DFT (LDA) gives wurtzite zinc sulfide (+2.4% uniaxial strain along [11-20]) a volume of 19.1 Å³ per atom. Experimentally, unstrained ZnS (P63mc) has a volume of 19.81 Å³/atom (diffraction).

DFT (PBEsol) predicts that K2AuLiS2 [#12] has a volume of 28.4 Å³ per atom.

DFT (PBEsol) predicts that SrNiF6 [R-3m] (at 16 GPa) has a volume of 10.3 Å³ per atom. When SrNiF6 (R-3m) at ambient pressure is measured, the volume is 12.02 Å³/atom (diffraction).

MACE-MPA-0+D3(BJ) (machine-learned potential) gives yellow mercuric iodide [#36] a volume of 38.8 Å³ per atom. Experiment gives it a volume of 40.75 Å³/atom (diffraction).

MS0 predicts that AgBr [F-43m] has a volume of 30.7 Å³ per atom. As measured, AgBr (Fm-3m) has a volume of 24.04 Å³/atom (diffraction).

DFT (r2SCAN) gives 2H-silver aluminate (+2% biaxial strain in the (0001) plane) a volume of 11.4 Å³ per atom. When unstrained AgAlO2 (P63/mmc) is measured, the volume is 11.09 Å³/atom (diffraction).

DFT (r2SCAN) predicts that InGa3AsBi3 [#38] has a volume of 31.1 Å³ per atom.

MS-B86bl predicts that SrCdO2 [#123] has a volume of 15.7 Å³ per atom.